{"formula": "gallium aluminum nitride GaAl3N4", "sg": "Pm, no. 6", "experiment": "Al0.75Ga0.25N (alloy, wurtzite, P63mc): band gap = 5.25 eV (film, 300 K, deep-UV photoluminescence); GaAl3N4 (alloy, P63mc): band gap = 5.2 eV (film, doped, 295 K, photoluminescence)", "xc": "HSE06", "calculated minimum direct band gap [eV]": 4.93, "calculated electronic band gap Eg with SOC included [eV]": 4.92}
{"formula": "C13H10O4S2", "sg": "P21/m, no. 11", "xc": "HSE06", "calculated minimum direct band gap [eV]": 3.06, "calculated electronic band gap Eg with SOC included [eV]": 3.06}
{"formula": "Bi2CmO4At", "sg": "P4/mmm", "xc": "HSE06", "calculated minimum direct band gap [eV]": 1.75}
{"formula": "double half-Heusler InNi2Ti2Sb", "xc": "HSE06", "calculated minimum direct band gap [eV]": 0.59, "calculated electronic band gap Eg with SOC included [eV]": 0.59, "calculated smallest same-k valence-to-conduction gap with SOC [eV]": 0.59}
{"formula": "intermetallic Cs2LiInBi2", "sg": "Ibam, no. 72", "xc": "r2SCAN+rVV10", "calculated minimum direct band gap [eV]": 0.67, "calculated electronic band gap Eg with SOC included [eV]": 0.00}
{"formula": "cesium potassium iridium oxide Cs2K2IrO4", "sg": "C2/m, no. 12", "xc": "r2SCAN", "calculated minimum direct band gap [eV]": 1.08, "calculated electronic band gap Eg with SOC included [eV]": 0.93}
{"formula": "K4CdAsP", "sg": "R3m", "xc": "HSE06", "calculated minimum direct band gap [eV]": 1.48, "calculated electronic band gap Eg with SOC included [eV]": 1.39}
{"formula": "BaThP2O8", "sg": "C2, no. 5", "xc": "HSE06", "calculated minimum direct band gap [eV]": 7.23, "calculated electronic band gap Eg with SOC included [eV]": 7.16, "calculated smallest same-k valence-to-conduction gap with SOC [eV]": 7.26}